orthorhombic dicalcium silicide, -2% uniaxial strain along [010] / SevenNet-0+D3(BJ) (machine-learned potential) / lowest optical phonon at the zone centre (negative if imaginary): 81.63 cm⁻¹
Na₃PS₂Se₂ in #4 / DFT (PBE) (remark: doubtful: it includes the strain energy of another functional's geometry) / energy relative to the Fmm2 order: 5.395 meV/atom
ordered Mg₀.₅Zn₀.₅Cl₂, isolated sheet / DFT (PBEsol) / electron affinity: 3.23 eV
Sn₂BiLiO₆ in #123 / DFT (PBE) / lowest optical phonon at the zone centre (negative if imaginary): -240.4 cm⁻¹
iron(III) niobate in #65, +1% biaxial strain in the (001) plane / CHGNet 0.3.0 (machine-learned potential) (remark: not the ground state) / volume: 11.7 Å³/atom [experiment: unstrained FeNbO4 (P2/c): volume 10.82 Å³/atom (diffraction)]
NaCl-type lanthanum monosulfide, at 3 GPa / DFT (PBE) / density of states within about 0.2 eV of the Fermi level: 0.559 states/eV per atom / mean Fermi velocity: 7.061 10⁵ m/s / Drude plasma energy (mean over directions): 5.855 eV / resistivity times mean free path, ρλ (mean over directions): 11.01 10⁻¹⁶ Ω m²
Cr₂Nb₃N₅ in #12 / hybrid DFT (HSE06) / largest spin moment on one atom: 2.442 μB
Cd3ZnS3Se in Pm, +2.25% uniaxial strain along [010], other dimensions held / DFT (r2SCAN) / electron effective mass: 0.15 m_e
cubic germanium telluride / B3LYP (remark: doubtful: the step to a band edge, which was taken from another method's bands, may not hold here) / calculated band gap: 0.80 eV [experiment: GeTe (amorphous): optical gap 0.52 eV (298 K, photon energy where absorption coefficient is 100 cm-1)]
CuSnO2 in P4/nmm / rev-vdW-DF2 / lattice constant a: 3.827 Å / lattice constant c: 8.006 Å / density: 6.067 g/cm³ / mean distance to the nearest neighbour: 2.025 Å
ZnAgZrC₂ in #119, -1.6% biaxial strain in the (001) plane / DFT (PBE) / density of states within about 0.2 eV of the Fermi level: 0.439 states/eV per atom / energy relative to the unstrained cell: 5.983 meV/atom / mean in-plane stress, positive in tension: -3.208 GPa
MnCuSb in #119, +1% uniaxial strain along [110] / SevenNet-0 (machine-learned potential) (remark: doubtful) / volume: 19.0 Å³/atom
Pb₂KRbCl₆ in #123 / MACE-MPA-0 (machine-learned potential) / lowest optical phonon at the zone centre (negative if imaginary): -49.93 cm⁻¹
Al₃P₂As in #156, +6.75% shear strain between [1-100] and [11-20] / GW (G0W0@LDA) / calculated smallest direct gap: 2.592 eV
GaAl3N4 in P3m1, -0.8% uniaxial strain along [0001] / PET-OMAD-S+D3(BJ) (machine-learned potential) / volume: 10.5 Å³/atom
alpha-silicon nitride, +1% biaxial strain in the (0001) plane / GFN1-xTB (tight binding) / hole mass (harmonic mean over directions): 2.510 m_e
GeSSe in P3m1, -0.8% biaxial strain in the (0001) plane / PBE+D3(BJ) / strain normal to the (0001) plane: 0.684 %
H2CdO2 in P-3m1, -1% biaxial strain in the (0001) plane / TASK / calculated band gap: 3.56 eV [experiment: H2CdO2 (P-3m1): band gap 4.45 eV (nanostructure, 40 nm, optical absorption)]
MoTaS₄ in #187, +2.4% biaxial strain in the (0001) plane / DFT (PBE) / calculated band gap: 0.00 eV
Sc11IrCo3 in Fm-3m / DFT (PBE) / largest spin moment on one atom: 0.000 μB
In₂Cu₉Gd in #127 / PBE+U / lattice constant a: 8.508 Å / lattice constant c: 5.017 Å
In₅AuNi₂Pd₂ in #6, +1% biaxial strain in the (001) plane / DFT (PBEsol) / longest distance from Ni to its first shell of neighbours: 3.106 Å / strain normal to the (001) plane: -1.161 %
rhombohedral BaTiO3 in R3m, +1.2% biaxial strain in the (0001) plane / vdW-DF-cx / hole mass (harmonic mean over directions): 1.329 m_e / energy relative to the unstrained cell: 3.914 meV/atom / mean in-plane stress, positive in tension: 3.935 GPa
niobium / DFT (PBE) / volume: 18.2 Å³/atom [experiment: volume 18.07 Å³/atom (diffraction)]